monoclinic Ge3SSeTe in Cm
functional: PW91
cell volume per atom: 25.0 A^3/atom

orthorhombic Al3P2As in Imm2
functional: PBE
cell volume per atom: 21.7 A^3/atom

B1 scandium nitride
functional: PBEsol
cell volume per atom: 11.1 A^3/atom
experiment: volume = 10.94 Å³/atom (diffraction)

rhombohedral KNO3 (potassium nitrate) in R3m
functional: r2SCAN
cell volume per atom: 14.9 A^3/atom
experiment: volume = 15.04 Å³/atom (123 K, diffraction)

tetragonal zinc aluminum gallium selenide (ZnAlGaSe4) in I-4
functional: MACE-MPA-0 (machine-learned potential)
cell volume per atom: 25.2 A^3/atom

hexagonal intermetallic ScAgSn in P-62m
functional: PBEsol
cell volume per atom: 20.7 A^3/atom
experiment: volume = 20.94 Å³/atom (293 K, diffraction)

trigonal Mg2STe in P3m1
functional: PET-MAD-S 1.6 (machine-learned potential)
cell volume per atom: 27.8 A^3/atom

beta-silicon nitride in P63/m
functional: PBE
cell volume per atom: 10.6 A^3/atom
experiment: volume = 10.42 Å³/atom (diffraction)